Task: estimate the vdW-DF-C09 result for cubic Al1 Ba2 O6 Ta1 in Fm-3m (remark: doubtful).
Answer: directionally averaged hole effective mass (harmonic mean) 1.138 m_0

Q: What does r²SCAN give for spinel CdRh2O4?
A: The computed band gap Eg is 1.23 eV.

Q: What does rev-vdW-DF2 give for monoclinic Al3 Ga3 N4 P2 in Cm (-1.2% (001) biaxial strain)?
A: The near-Fermi-level density of states (DOS, window half-width ≈ 0.4 eV) is 0.037 states/eV per atom.

Task: estimate the GGA-PBEsol result for monoclinic Ge1 Nb2 Si7 W2 in Pm.
Answer: near-Fermi-level density of states (DOS, window half-width ≈ 0.4 eV) 0.265 states/eV per atom

Task: estimate the GGA-PBEsol result for monoclinic C2 Ge1 Si2 Sn1 in Cm (+1.5% [010] uniaxial strain).
Answer: near-Fermi-level density of states (DOS, window half-width ≈ 0.2 eV) 0.094 states/eV per atom, strain energy 1.388 meV atom⁻¹ and uniaxial normal stress (compression negative) 2.095 GPa

Q: What does GGA-PBEsol give for LaIr3GeSi in P63/mmc?
A: The ΔHf is -0.79 eV atom⁻¹.

Task: estimate the GGA-PBEsol result for trigonal Cr1 Mo1 N4 W2 in P3m1.
Answer: near-Fermi-level density of states (DOS, window half-width ≈ 0.4 eV) 0.515 states/eV per atom

Q: What does GGA-PBEsol give for tetragonal S1 Si1 Zr1 in P4/nmm (+0.8% (110) biaxial strain)?
A: The out-of-plane strain normal to (110) is -0.283 %.

Q: What does PBE0 give for CuPt-ordered InGaAs2 in R3m (remark: doubtful: the run may have ended in a false, metastable or unconverged electronic or spin state)?
A: The computed band gap Eg is 1.11 eV.
In the lab, Ga0.5In0.5As (alloy, F-43m) shows a band gap of 0.72 eV (polycrystal, 300 K, direct, n = 5e16 to 2.5e18 cm-3, photoconductivity).

Q: What does r2SCAN+rVV10 give for tetragonal Ca2 O6 Ta1 Zr1 in P4/mmm?
A: The near-Fermi-level density of states (DOS, window half-width ≈ 0.2 eV) is 0.193 states/eV per atom.

Q: What does DFT-LDA give for alpha′-Ag3In in Pm-3m (remark: without LO-TO splitting)?
A: The highest phonon wavenumber at q = 0 (without LO–TO splitting) is 176 cm⁻¹.

Q: What does DFT-LDA give for rhombohedral Cl1 I1 Li2 in R-3m (-2.4% (10-10) biaxial strain)?
A: The static dielectric constant κ is 14.8.

Q: What does GGA-PBE give for monoclinic Cd2 Hg1 S5 Zn2 in Cm?
A: The distance from zinc to the closest atom in its first coordination shell is 2.353 Å and the maximum distance from Zn to its first-shell neighbors is 2.400 Å.

Q: What does SevenNet-0 (machine-learned potential) give for rhombohedral Mo1 N2 Ti1 in R-3m?
A: The bulk modulus is 433 GPa.

Q: What does GGA-PBE give for Sn2InTaO6 in P4/mmm?
A: The ΔHf is -1.68 eV atom⁻¹.

Q: What does GGA-PBE give for trigonal Br1 I2 Rb3 in P-3m1?
A: The computed band gap Eg is 3.73 eV.

Q: What does Stillinger-Weber (force field) give for tetragonal Cd2 S1 Se1 in P-4m2 (sheared by +3.6% between the [100] and [001] axes)?
A: The frequency of the lowest Γ-point optical mode (negative values denote imaginary frequencies) is 117.9 cm⁻¹.

Q: What does GGA-PBE give for tetragonal Hf1 Ni2 Si2 in I4/mmm (-0.8% (001) biaxial strain)?
A: The out-of-plane strain normal to (001) is 0.846 %.

Task: estimate the SevenNet-l3i5 (machine-learned potential) result for tetragonal La1 O6 Rb1 Ti2 in P4/mmm (remark: without LO-TO splitting).
Answer: highest phonon wavenumber at q = 0 (without LO–TO splitting) 690 cm⁻¹

Q: What does DFT-LDA give for cubic Se3 Te1 Zn4 in P-43m?
A: The effective mass of electrons is 0.06 m_0.

Task: estimate the r²SCAN result for hexagonal Si1 Sn1 in P6_3mc.
Answer: mass density 4.479 g/cm^3, mean distance to the closest neighbouring atom 2.601 Å, lattice constant a 4.239 Å, cell parameter along the c axis 6.994 Å and shortest interatomic distance involving Sn 2.601 Å

Task: estimate the r²SCAN result for monoclinic C6 Si5 Sn1 in C2.
Answer: average volume per atom 11.1 Å³ per atom

Task: estimate the GGA-PBEsol result for trigonal Mg1 O2 Zn1 in P3m1 (-1% (10-10) biaxial strain) (remark: doubtful).
Answer: directionally averaged hole effective mass (harmonic mean) 0.743 m_0

Q: What does GGA-PBE give for trigonal Pb1 S1 Se1 Zn1 in P3m1 (under 4 GPa)?
A: The volumetric change is -8.538 %.

Task: estimate the GGA-PBEsol result for tetragonal Fe2 Mn3 Ni5 in P4/mmm.
Answer: magnetic moment 1.99 μ_B/atom

Task: estimate the rev-vdW-DF2 result for Cd4S2SeTe in P4mm (remark: doubtful).
Answer: average volume per atom 24.3 Å³ per atom

Q: What does PET-OMat-S (machine-learned potential) give for trigonal Al2 Ge2 La1 in P-3m1?
A: The average volume per atom is 22.8 Å³ per atom.
As measured, it has a volume of 22.43 Å³/atom (diffraction).

Task: estimate the B3LYP result for trigonal Ga3 In1 Se3 Te1 in P3m1 (+2% [11-20] uniaxial strain) (remark: doubtful: the step to a band edge, which was taken from another method's bands, may not hold here).
Answer: computed band gap Eg 0.60 eV

Q: What does PET-OMAD-S (machine-learned potential) give for ZnIn2S4 in Fd-3m (-0.8% uniaxial strain along [111])?
A: The average volume per atom is 21.1 Å³ per atom.
Measurements on unstrained ZnIn2S4 (Fd-3m) find a volume of 21.21 Å³/atom (diffraction).

Q: What does GGA-PBEsol give for hexagonal Cd1 Pb1 in P-6m2?
A: The lattice constant a is 3.380 Å, the cell parameter along the c axis is 5.276 Å, the mass density is 10.17 g/cm^3 and the mean distance to the closest neighbouring atom is 3.281 Å.

Task: estimate the mBJ result for InGaAl2N4 in Pm.
Answer: computed min. direct gap 2.575 eV

Task: estimate the PET-OMat-S (machine-learned potential) result for a two-dimensional (2D) nanosheet of S2 Ta1 (remark: without LO-TO splitting).
Answer: highest phonon wavenumber at q = 0 (without LO–TO splitting) 392 cm⁻¹